Calculated properties

## monoclinic C4N4O2S2 (C2/m)
PBE+D3 results
volume: 14.4 Å³/atom

## cubic H4Sn (I-43m)
rev-vdW-DF2 results
volume: 17.2 Å³/atom

## orthorhombic FeLa2LuO6 (Cmc21)
DFT (r2SCAN) results
volume: 14.7 Å³/atom

## hexagonal PdPtSi (P-62m)
DFT (r2SCAN) results
volume: 14.4 Å³/atom

## HfVCo (Cmcm)
DFT (r2SCAN) results
volume: 14.6 Å³/atom

## orthorhombic K2Mg3P4Si (C222)
LAK results
volume: 24.2 Å³/atom

## T′-La2PdO4 (I4/mmm)
DFT (PBE) results
volume: 15.1 Å³/atom
measured: volume = 14.82 Å³/atom (diffraction)

## rhombohedral CsF6Pa (R-3)
DFT (r2SCAN) results
volume: 19.3 Å³/atom

## cubic F6ThV (Fm-3m)
r2SCAN+U results
volume: 20.0 Å³/atom

## tetragonal NaPt6Zn5 (I4/mmm)
DFT (r2SCAN) results
volume: 14.5 Å³/atom

## Na4LiFeF8 (Cmmm)
r2SCAN+U results
volume: 13.4 Å³/atom

## orthorhombic Co2Li3O6Ta (Fddd)
r2SCAN+U results
volume: 9.3 Å³/atom

## rhombohedral IrLi8O6 (R-3)
DFT (r2SCAN) results
volume: 8.3 Å³/atom

## trigonal Co3CuNi2 (P-3m1)
r2SCAN+rVV10 results
volume: 10.7 Å³/atom

## tetragonal BrFYb (P4/nmm)
r2SCAN+rVV10 results
volume: 19.3 Å³/atom

## rhombohedral P3PtU3 (R3m)
DFT (r2SCAN) results
volume: 21.7 Å³/atom